{"formula": "Ga3InSe4", "sg": "Cm", "case": "+1.6% equibiaxial strain in (100)", "xc": "HSE06@PBE", "computed bandgap [eV]": 1.0}
{"formula": "anti-CdCl2-type cesium oxide", "sg": "R-3m", "case": "+2% biaxial strain parallel to (0001), zero out-of-plane strain", "xc": "AM05", "computed bandgap [eV]": 0.8, "experiment": "unstrained Cs2O (R-3m): band gap 2.0 eV (approximate)"}
{"formula": "AlY2ScN4", "sg": "Cmmm", "xc": "PBE", "computed bandgap [eV]": 0.4}
{"formula": "AgAl", "sg": "P-6m2", "case": "-1% biaxial strain in the (0001) plane", "xc": "TPSS", "computed bandgap [eV]": 0.0}
{"formula": "boron oxide", "sg": "R-3c", "xc": "r2SCAN+rVV10", "computed bandgap [eV]": 5.4, "experiment": "B2O3 (amorphous): optical gap 7.2 eV"}
{"formula": "TaMoSe2Te2", "sg": "P-6m2", "case": "-2.4% uniaxial strain along [1-100]", "xc": "rev-vdW-DF2", "computed bandgap [eV]": 0.0}
{"formula": "LaAgO3", "sg": "Pm-3m", "case": "at 10 GPa", "xc": "PBE", "computed bandgap [eV]": 0.0}
{"formula": "beta-BiI", "sg": "C2/m", "case": "+3% uniaxial strain along [100]", "xc": "PBE+D3(BJ)", "computed bandgap [eV]": 0.6, "experiment": "BiI (C2/m): band gap 0.12 eV (at 316 K, by angle-resolved photoemission, on a single crystal)"}